Simulation summary

formula & symmetry & system & functional & remark & result & observed \\
\hline
MoWSiGe$_3$ & No. 8 & +0.5% uniaxial strain along [100] & r²SCAN & without LO-TO splitting & highest phonon wavenumber at q = 0 (without LO–TO splitting) 348 cm^-1 & - \\
MoSiGe & P3212 & - & GGA-PBEsol & - & E$_f$ -0.36 eV atom⁻¹ & - \\
Al$_4$GaN$_5$ & No. 71 & +3% uniaxial strain along [010] & r²SCAN & - & volume per atom 8.6 Å^3/atom & - \\
CsAsS$_2$ & No. 166 & - & vdW-DF-C09 & without LO-TO splitting & highest phonon wavenumber at q = 0 (without LO–TO splitting) 273 cm^-1 & - \\
SnScLa$_2$N & No. 123 & - & GGA-PBEsol & - & wavenumber of the lowest-lying optical phonon at the Brillouin zone centre (negative if imaginary) 59.80 cm^-1 & - \\
Cu2CdPbS2Te2 & Fmm2 & at 2 GPa & r²SCAN & - & length of lattice vector a 8.284 Å; b-axis lattice constant 8.359 Å; lattice parameter c 11.78 Å; ρ 6.239 g/cm^3; average distance from each atom to its closest neighbor 2.434 Å & - \\
Cu2O & Cmcm & - & vdW-DF3-opt2 & - & ΔE (vs. Pn-3m phase) 97.71 meV per atom & - \\
SnAl$_2$ZnP$_4$ & No. 121 & - & r²SCAN & - & wavenumber of the lowest-lying optical phonon at the Brillouin zone centre (negative if imaginary) 107.1 cm^-1 & - \\
Mn$_3$Mg$_2$O$_8$ & No. 186 & - & HSE & - & largest atomic spin magnetic moment 2.731 μ_B & - \\
Mg4HgSeTe4 & Imm2 & - & HSE & - & calculated energy gap 2.18 eV & - \\
ZnSiPAs & No. 24 & - & PET-OMAD-S+D3(BJ) (machine-learned potential) & - & E$_f$ -0.20 eV atom⁻¹ & - \\
Zn$_3$HgSTe$_3$ & No. 38 & - & GGA-PBEsol & - & volume per atom 27.1 Å^3/atom & - \\
Ag2CdI4 & P-42m & - & GFN1-xTB (tight binding) & - & Debye temperature Θ$_D$ from the average sound velocity 106.6 K & - \\
AlGa$_2$InAsP$_3$ & No. 8 & - & r²SCAN & - & ρ 4.196 g/cm^3; average distance from each atom to its closest neighbor 2.411 Å; length of lattice vector a 7.936 Å; b-axis lattice constant 7.948 Å; lattice parameter c 5.635 Å; interaxial angle β in the conventional cell 90.12 ° & - \\
BiPbCsBr$_6$ & No. 149 & - & HSE & - & calculated minimum vertical band gap 3.953 eV & - \\
Al$_2$GaP$_3$ & No. 156 & -2.4% uniaxial strain along [0001], other dimensions held & AM05 & - & elastic strain energy 6.362 meV per atom; tension-positive uniaxial stress -4.161 GPa & - \\
Pb2S3 & R-3m & on the lattice of Sn2S3 & r2SCAN+rVV10 & without LO-TO splitting & highest phonon wavenumber at q = 0 (without LO–TO splitting) 263 cm^-1 & - \\
NiAs-type NbS & P63/mmc & +3% biaxial strain in the (10-10) plane, other dimensions held & r²SCAN & - & average distance from each atom to its closest neighbor 2.573 Å; minimum first-shell coordination distance d$_{min}$ of Nb 2.573 Å; longest center-to-vertex distance in the Nb coordination polyhedron 2.581 Å & - \\
CdZn$_3$Ba$_2$O$_6$ & No. 5 & - & GGA-PBEsol & - & polycrystalline shear wave velocity 2.624 km/s; Debye temperature Θ$_D$ from the average sound velocity 364.8 K & - \\
BeZn3SeTeS2 & Pmm2 & - & r²SCAN & - & wavenumber of the lowest-lying optical phonon at the Brillouin zone centre (negative if imaginary) 60.73 cm^-1; ⟨ε$_∞$⟩ 6.215; zero-frequency electronic refractive index (directional average) 2.493 & - \\
InCuMg$_2$S$_4$ & No. 121 & - & GGA-PBEsol & - & wavenumber of the lowest-lying optical phonon at the Brillouin zone centre (negative if imaginary) 80.54 cm^-1 & - \\
RhVZr$_2$ & No. 123 & on the lattice of Ta2VRh & rSCAN & - & N(E) within ~0.2 eV of E$_F$ 1.013 states/eV per atom; avg. Fermi velocity v$_F$ 3.579 10⁵ m/s & - \\
Mo3Ta2NbC6 & P-3m1 & - & rSCAN & - & N(E) within ~0.4 eV of E$_F$ 0.447 states/eV per atom & - \\
KTe & No. 55 & on the lattice of RbTe & r²SCAN & - & average distance from each atom to its closest neighbor 3.239 Å; mean K-site bond distance (CN = 11) 3.833 Å & - \\
ZrHf$_2$Ca$_3$N$_6$ & No. 12 & - & SOGGA & - & volume per atom 12.8 Å^3/atom & - \\
Sn$_2$HfS$_4$Se$_2$ & No. 8 & -1.2% biaxial strain in the (001) plane & HSE06+D3(BJ) & - & volume per atom 22.4 Å^3/atom & - \\
Zn$_2$Cu$_2$Ca$_3$P$_4$ & No. 164 & -4.5% uniaxial strain along [0001] & HSE & - & volume per atom 18.3 Å^3/atom & unstrained Zn2Cu2Ca3P4 (P-3m1): volume 18.71 Å³/atom (diffraction) \\
AlIr$_2$ZrY & No. 119 & - & r²SCAN & - & wavenumber of the lowest-lying optical phonon at the Brillouin zone centre (negative if imaginary) 85.33 cm^-1 & - \\
BiAgSrBa & No. 216 & at 6 GPa & PET-OMat-S (machine-learned potential) & - & volume per atom 30.8 Å^3/atom & - \\
CuCs$_5$Sb$_2$ & No. 166 & - & GW (G0W0@PBE) & - & calculated minimum vertical band gap 1.938 eV & - \\
SnIn$_2$BeAs$_2$P$_2$ & No. 5 & at 3 GPa & HSE & - & calculated energy gap 1.43 eV & - \\
Rh2O3(II)-type Ga$_2$O$_3$ & - & -1% uniaxial strain along [001] & evGW0@PBEsol & - & calculated energy gap 4.55 eV & unstrained Ga2O3 (β, C2/m): band gap 4.85 eV \\